First-principles data

Within HSE06, Be3CdSe3Te [R3m, No. 160] is found to have a frequency of the lowest Γ-point optical mode (negative values denote imaginary frequencies) of 78.06 cm^-1.

ordered InP0.8As0.2 [R3m, No. 160] was studied in PET-OMat-S (machine-learned potential), where its frequency of the lowest Γ-point optical mode (negative values denote imaginary frequencies) equals 35.59 cm^-1, its directionally averaged lattice thermal conductivity κ_L at 300 K equals 30.16 W/mK, its κ_L (⊥ c, 300 K) equals 32.72 W/mK, its lattice thermal conductivity κ_L along c at 300 K equals 25.02 W/mK and its isotopically pure lattice thermal conductivity κ_pure at 300 K, averaged over x, y and z equals 30.27 W/mK.

Within PBEsol, SbAsO4 [I4_1/a, No. 88] is found to have a frequency of the lowest Γ-point optical mode (negative values denote imaginary frequencies) of -51.05 cm^-1, an ε_∞ (isotropic average) of 6.305, a directionally averaged long-wavelength refractive index of 2.511 and a birefringence n_∥ − n_⊥ relative to the optic axis of -0.048.

Within PET-MAD-S 1.6 (machine-learned potential), copper oxide (CuO) [P4_2/mmc, No. 131] (uniaxial [100] strain of -2.4%, laterally clamped) is found to have a frequency of the lowest Γ-point optical mode (negative values denote imaginary frequencies) of 166.7 cm^-1.

Mg2Zr2Cd [I4/mmm] was studied in PBEsol, where its frequency of the lowest Γ-point optical mode (negative values denote imaginary frequencies) equals 96.51 cm^-1.

Within PBEsol, calcium gallium germanide (Ca2Ga3Ge) [Cm, No. 8] is found to have a frequency of the lowest Γ-point optical mode (negative values denote imaginary frequencies) of 76.70 cm^-1, an electron-phonon coupling strength λ of 0.611 and a conduction-electron mean free path at 300 K of 4.339 nm.

Li5AgCu4 intermetallic [Cmmm, No. 65] (-1.5% uniaxial deformation along [100]) was studied in PBEsol, where its frequency of the lowest Γ-point optical mode (negative values denote imaginary frequencies) equals 58.06 cm^-1.

Within HSE12s, manganese gallium germanide (MnGaGe) [P4/nmm, No. 129] (remark: doubtful) is found to have a frequency of the lowest Γ-point optical mode (negative values denote imaginary frequencies) of 68.42 cm^-1.

Within PBEsol, Cu3Sn intermetallic [I4/mmm, No. 139] is found to have a frequency of the lowest Γ-point optical mode (negative values denote imaginary frequencies) of 104.9 cm^-1, a phonon contribution to the basal-plane electrical resistivity at 300 K of 5.341 μΩ-cm, a c-axis resistivity due to electron-phonon scattering at 300 K of 6.229 μΩ-cm, an electron-phonon coupling strength λ of 0.260 and a conduction-electron mean free path at 300 K of 17.66 nm. Experiment gives Cu3Sn (Cmcm) a resistivity of 8.93 μΩ cm (polycrystal, 295 K, van der Pauw). Experiment gives Cu3Sn (ε, orthorhombic, Cmcm) a resistivity of 8.8 μΩ cm.

Within N12, potassium gallium hydride (K2GaH5) [P4/mmm, No. 123] (in the K2AlH5 lattice) is found to have a frequency of the lowest Γ-point optical mode (negative values denote imaginary frequencies) of 86.90 cm^-1.

lanthanum iridium hydride (LaIrH6) [R-3m, No. 166] ((11-20) biaxial strain, ε = -1.2%) was studied in PBEsol, where its frequency of the lowest Γ-point optical mode (negative values denote imaginary frequencies) equals 76.75 cm^-1, its ε_∞ (isotropic average) equals 7.506 and its directionally averaged long-wavelength refractive index equals 2.740.

Within PBEsol, YZr4O9 [P1] (at 2.5 GPa) is found to have a frequency of the lowest Γ-point optical mode (negative values denote imaginary frequencies) of 103.4 cm^-1.

Within PBEsol, BaAgZn2Ga intermetallic [Imm2, No. 44] (pressurized to 3 GPa) is found to have a frequency of the lowest Γ-point optical mode (negative values denote imaginary frequencies) of 36.43 cm^-1.

copper tin antimonide (CuSnSb2) [Cmmm, No. 65] was studied in PBEsol, where its frequency of the lowest Γ-point optical mode (negative values denote imaginary frequencies) equals 62.09 cm^-1.

Within CHGNet 0.3.0 (machine-learned potential), Sr6AsN [C2/m, No. 12] (-2% uniaxial deformation along [100]) is found to have a frequency of the lowest Γ-point optical mode (negative values denote imaginary frequencies) of 34.48 cm^-1.

Within r²SCAN, NaLa2TaO6 [P21/c] is found to have a frequency of the lowest Γ-point optical mode (negative values denote imaginary frequencies) of 62.58 cm^-1, an ε_∞ (isotropic average) of 4.197 and a directionally averaged long-wavelength refractive index of 2.049.

trigonal BaSi2 (+2.4% uniaxial deformation along [0001]) was studied in PBEsol, where its frequency of the lowest Γ-point optical mode (negative values denote imaginary frequencies) equals 138.2 cm^-1.

Within PBEsol, ZnYSn2 intermetallic [P4/mmm, No. 123] is found to have a frequency of the lowest Γ-point optical mode (negative values denote imaginary frequencies) of 75.99 cm^-1.

Within r²SCAN, Mn2FeSn intermetallic [F-43m, No. 216] is found to have a frequency of the lowest Γ-point optical mode (negative values denote imaginary frequencies) of -97.18 cm^-1.

Within PET-OMat-S (machine-learned potential), NiAu2CuSn2 intermetallic [Immm, No. 71] is found to have a frequency of the lowest Γ-point optical mode (negative values denote imaginary frequencies) of 47.52 cm^-1.

NbTe2Br2 [P-1] was studied in r2SCAN+D3(BJ), where its frequency of the lowest Γ-point optical mode (negative values denote imaginary frequencies) equals 57.10 cm^-1.

Within SevenNet-0 (machine-learned potential), hcp Al [P63/mmc] (+0.8% uniaxial strain along [0001]) is found to have a frequency of the lowest Γ-point optical mode (negative values denote imaginary frequencies) of 121.3 cm^-1.

yttrium scandium indium nitride (Y2Sc2InN5) [Immm, No. 71] was studied in PBEsol, where its frequency of the lowest Γ-point optical mode (negative values denote imaginary frequencies) equals 84.97 cm^-1.

GaAlInB2N5 [Cm] was studied in r²SCAN, where its frequency of the lowest Γ-point optical mode (negative values denote imaginary frequencies) equals 117.9 cm^-1, its ε_∞ (isotropic average) equals 5.490 and its directionally averaged long-wavelength refractive index equals 2.343.

Within BEEF-vdW, Tl2Ga2Se3Te [R3m] is found to have a frequency of the lowest Γ-point optical mode (negative values denote imaginary frequencies) of 12.31 cm^-1.

Within PBEsol, TaAsS [P2_1/c, No. 14] is found to have a frequency of the lowest Γ-point optical mode (negative values denote imaginary frequencies) of 38.40 cm^-1.

NiCu2 intermetallic [I4/mmm, No. 139] was studied in PBEsol, where its frequency of the lowest Γ-point optical mode (negative values denote imaginary frequencies) equals 166.4 cm^-1.

Mg2Cd3ZnSe6 [C222] was studied in PET-OMAD-S (machine-learned potential), where its frequency of the lowest Γ-point optical mode (negative values denote imaginary frequencies) equals 42.42 cm^-1, its directionally averaged lattice thermal conductivity κ_L at 300 K equals 4.517 W/mK and its isotopically pure lattice thermal conductivity κ_pure at 300 K, averaged over x, y and z equals 4.603 W/mK.

Within MACE-MPA-0 (machine-learned potential), ZnSr2O2I2 [C2/m, No. 12] is found to have a frequency of the lowest Γ-point optical mode (negative values denote imaginary frequencies) of 52.30 cm^-1.

Sc3GeSe2 [Immm, No. 71] was studied in PBEsol, where its frequency of the lowest Γ-point optical mode (negative values denote imaginary frequencies) equals 103.0 cm^-1.

B2NP [R3m, No. 160] ((0001) biaxial strain, ε = -0.75%) was studied in SevenNet-l3i5 (machine-learned potential), where its frequency of the lowest Γ-point optical mode (negative values denote imaginary frequencies) equals 178.4 cm^-1.

Within HISS+SOC, radium calcium oxide (Ra3CaO4) [Cmmm, No. 65] is found to have a frequency of the lowest Γ-point optical mode (negative values denote imaginary frequencies) of -124.3 cm^-1.